When Rb3GaF6 [Fm-3m] is calculated with r2SCAN+rVV10, the mean atomic volume is 18.0 Å³ per atom.

When Sr2(NO3)(OH)3 [P-62m] is calculated with r2SCAN+rVV10, the mean atomic volume is 11.0 Å³ per atom. When it is measured, the volume is 11.20 Å³/atom (293 K, diffraction).

When BiIn3Te2 [P-3m1] is calculated with r2SCAN+rVV10, the mean atomic volume is 29.7 Å³ per atom.

When YFeH4 [Cmcm, No. 63] is calculated with r2SCAN+rVV10, the mean atomic volume is 8.1 Å³ per atom.